Calculated properties

potassium lanthanum sulfide (R3̄m, #166) (+4.5% biaxial strain in the (0001) plane) was studied in HSE06@PBE, where its calculated smallest direct gap equals 3.923 eV.

When unstrained KTaO3 (Pm-3m) is measured, the smallest direct gap is 4.35 eV (single crystal, spectroscopic ellipsometry). potassium tantalate (Pm3̄m, #221) (+2% biaxial strain in the (001) plane) was studied in PBE, where its calculated smallest direct gap equals 2.744 eV.

Measurements on BP (F-43m) find a smallest direct gap of 4.25 eV (film, photo- and electroreflectance). cubic boron phosphide (+1.5% biaxial strain in the (001) plane) was studied in GFN1-xTB (tight binding), where its calculated smallest direct gap equals 2.915 eV.

In the lab, unstrained PbS (rocksalt, Fm-3m) shows a smallest direct gap of 0.41 eV (300 K, direct). B1 lead sulfide (-1.5% biaxial strain in the (001) plane) was studied in GW (G0W0@PBE), where its calculated smallest direct gap equals 0.562 eV.

Experimentally, SiO2 (P42/mnm) has an optical gap of 8.75 eV (single crystal, 290 K, optical absorption threshold). beta-cristobalite silica (I4̄2d, #122) was studied in rSCAN, where its calculated smallest direct gap equals 6.549 eV.

Experiment gives ZrO2 (tetragonal, P42/nmc) a smallest direct gap of 5.87 eV (film, nanostructure, 5 nm layers in Al2O3 nanolaminate, Al2O3 absorption subtracted, optical transmission and reflection). ZrO2 (P42/nmc) (+1% uniaxial strain along [110]) was studied in HSE06@PBE, where its calculated smallest direct gap equals 6.111 eV.

In experiments on unstrained ZnSe (F-43m), the band gap is 2.6 eV (300 K). zinc-blende ZnSe (F4̄3m, #216) (-0.8% biaxial strain in the (001) plane) was studied in GW (G0W0@PBE), where its calculated smallest direct gap equals 2.396 eV.

Experiment gives BN (hexagonal (layered), P63/mmc) a smallest direct gap of 6.42 eV (film, 300 K, photocurrent excitation spectroscopy). c-boron nitride was studied in RPBE, where its calculated smallest direct gap equals 8.812 eV.